Calculated properties

chalcopyrite NaPN2 (I-42d, #122) was studied in DFT-r2SCAN, where its formation energy equals -0.77 eV/atom.

the sodium indium telluride NaInTe2 (I4/mcm, #140) was studied in r2SCAN+rVV10, where its formation energy equals -0.73 eV/atom.

lithium antimonate (R3c, #161) was studied in DFT-r2SCAN, where its formation energy equals -1.83 eV/atom.

ordered CuTe0.5Se1.5 (Cc, #9) was studied in r2SCAN+rVV10, where its formation energy equals -0.07 eV/atom.

the sodium tin telluride NaSn3Te4 (Cmmm, #65) was studied in r2SCAN+rVV10, where its formation energy equals -0.43 eV/atom.

Within r2SCAN+rVV10, Sm4O4Se3 (Amm2) is found to have a formation energy of -3.12 eV/atom.

Zr4BN2 (R-3m, #166) was studied in DFT-r2SCAN, where its formation energy equals -1.35 eV/atom.

PtTh3Te2 (C2/m) was studied in r2SCAN+rVV10, where its formation energy equals -1.30 eV/atom.

the Cu-Zn-Ga compound CuZnGa4 (I4/mcm, #140) was studied in DFT-r2SCAN, where its formation energy equals -0.01 eV/atom.

Cu2BeSiTe4 (I-42m, #121) was studied in HSEsol, where its formation energy equals -0.25 eV/atom.

Within DFT-r2SCAN, the hafnium sulfide Hf2S3 (C2/m, #12) is found to have a formation energy of -1.76 eV/atom.

CdIn2GeN4 (I-42m, #121) was studied in HSE06+D3, where its formation energy equals -0.04 eV/atom.

Within DFT-r2SCAN, the actinium gallium nitride AcGaN (R-3m, #166) is found to have a formation energy of -1.05 eV/atom.

the V-Cu compound V2Cu (P21/m, #11) was studied in OFR2, where its formation energy equals 0.04 eV/atom.

Within DFT-PBEsol, the Lu-Pd-Sn compound LuPdSn (P-62m, #189) is found to have a formation energy of -0.93 eV/atom.

Within r2SCAN+rVV10, the calcium indium antimonide Ca5In2Sb6 (Pbam, #55) is found to have a formation energy of -0.94 eV/atom.

Within DFT-r2SCAN, Nb5Ge3C (P63/mcm, #193) is found to have a formation energy of -0.61 eV/atom.

Within r2SCANh, the scandium tin telluride Sc2SnTe4 (C2/m, #12) is found to have a formation energy of -1.11 eV/atom.

Within DFT-r2SCAN, the Ni-In compound Ni3In7 (Im-3m, #229) is found to have a formation energy of -0.18 eV/atom. As measured, it has a formation enthalpy of -176.9 kJ/mol (298.15 K, experimental value quoted from Schmid).

lanthanum gallium garnet (Ia-3d, #230) was studied in r2SCANh, where its formation energy equals -2.78 eV/atom.

CaGa2Si2O8 (P-1) was studied in r2SCAN+rVV10, where its formation energy equals -2.79 eV/atom.

the Ca-Sn compound Ca3Sn5 (Cmcm, #63) was studied in DFT-r2SCAN, where its formation energy equals -0.55 eV/atom.

the calcium zirconium nitride Ca4ZrN4 (P-1, #2) was studied in DFT-HSE06, where its formation energy equals -1.14 eV/atom.

the Mg-Ga compound MgGa3 (Pm-3m, #221) was studied in DFT-r2SCAN, where its formation energy equals -0.04 eV/atom.